{"compound": "Rb2(NH2)Cl", "space_group": "P21/m", "method": "r2SCAN+rVV10", "E_f [eV atom⁻¹]": -1.05}
{"compound": "ZnAl2Se4", "space_group": "I-4", "method": "r²SCAN", "cell volume per atom [Å³/atom]": 24.2, "observed": "volume 23.58 Å³/atom (diffraction)"}
{"compound": "Ti15VO24", "space_group": "P1", "method": "r2SCAN+U", "rigidity modulus [GPa]": 74, "E [GPa]": 198}
{"compound": "strontium yttrium zinc oxide (SrY2ZnO5)", "space_group": "Pnma", "method": "r²SCAN", "E_f [eV atom⁻¹]": -2.98}